DFT results

When intermetallic SrCaAuGa in R3m, No. 160 is calculated with PBEsol, the elastic stiffness constant C13 is 14.18 GPa, the elastic stiffness constant C33 is 20.29 GPa, the elastic stiffness constant C44 is 7.63 GPa, the direction-averaged ωp is 3.879 eV, the in-plane Drude plasma frequency is 4.033 eV and the ωp ∥ c is 3.551 eV. We ran PET-OMat-S (machine-learned potential) on intermetallic Ag₇Al in Fm-3m, No. 225 (remark: without LO-TO splitting) and found that its highest Γ-point phonon frequency is 179 cm-1. We ran PBEsol on M'-LuTaO4 in P2/c and found that its B0 is 148 GPa. When ScB₃N₄ in Pm, No. 6 is calculated with PET-MAD-S 1.6 (machine-learned potential), the wavenumber of the lowest-lying optical phonon at the Brillouin zone centre (negative if imaginary) is 188.8 cm-1. We ran LDA on intermetallic MgYPdRh in F-43m, No. 216 and found that its mean Fermi speed is 4.599 10⁵ m/s. We ran LDA on intermetallic TiPdAuIn in F-43m, No. 216 and found that its calculated band gap is 0.0 eV. When Ba3Ga2O6 in I4/mmm (on the lattice of Sr3Ga2O6) is calculated with SevenNet-0 (machine-learned potential), the wavenumber of the lowest-lying optical phonon at the Brillouin zone centre (negative if imaginary) is 62.78 cm-1. When kesterite Cu₂ZnGeTe₄ (+1% [100] uniaxial strain) is calculated with r²SCAN+D3(BJ)-ATM, the ΔE vs. the undeformed cell is 0.400 meV per atom and the uniaxial stress (tension positive) is 0.484 GPa. When TiCu₂Ge (titanium copper germanide) in P4/mmm, No. 123 is calculated with PBEsol, the electron-phonon resistivity at 300 K is 22 μΩ cm. We ran PBEsol on ScAlPAs in R3m, No. 160 (under biaxial strain of -0.5% in the (11-20) plane) and found that its calculated min. direct gap is 1.406 eV. When GaBr2I in P-1 is calculated with PET-MAD-S 1.6+D3(BJ) (machine-learned potential), the heat of formation is -1.0 eV/atom. When Ni10SiGe in P-1 is calculated with r2SCAN, the calculated band gap is 0.0 eV. When TlNbOBr₄ in C2, No. 5 (applied [010]–[100] shear of +3.6%) is calculated with r²SCAN+rVV10, the wavenumber of the lowest-lying optical phonon at the Brillouin zone centre (negative if imaginary) is 30.08 cm-1. We ran HISS on V₃B₄ (vanadium boride) in Immm, No. 71 (+2% [100] uniaxial strain) and found that its average volume per atom is 8 A^3/atom. In the lab, unstrained V3B4 (Immm) shows a volume of 8.52 Å³/atom (diffraction). We ran PBE0-1/3 on KTlS₃ (potassium thallium sulfide) in Cmc2₁, No. 36 and found that its calculated band gap is 2.7 eV. We ran r2SCAN on Bi2Se3 in P21/m (-1.5% biaxial strain in the (100) plane) and found that its calculated min. direct gap is 1.283 eV. In the lab, unstrained Bi2Se3 (tetradymite, R-3m) shows a band gap of 0.27 eV (298 K).